First-principles data

1. F7 Hf1 In1 (Amm2, orthorhombic): HSE calculated band gap 7.18 eV
2. Pt3 Se8 V2 (Pbam, orthorhombic): HSE calculated band gap 0.81 eV
3. defect chalcopyrite MnGa2Se4: r²SCAN+rVV10 calculated band gap 2.08 eV; vs measured: band gap 2.67 eV (defective chalcopyrite, single crystal, 0 K, temperature-dependent optical absorption)
4. Ge3 S2 Te1 (Pnma, orthorhombic): HSE calculated band gap 1.40 eV
5. Ba2 Ga1 Ge1 N1 (P2_1/m, monoclinic): r²SCAN+rVV10 calculated band gap 0.10 eV
6. Mg1 O6 Sn2 Sr1 (R3, rhombohedral): HSE calculated band gap 4.07 eV
7. Br1 F1 Pd1 (P2/c, monoclinic): optB86b-vdW calculated band gap 0.26 eV
8. Ba1 Rh4 Sb12 (Im-3, cubic): r²SCAN calculated band gap 0.00 eV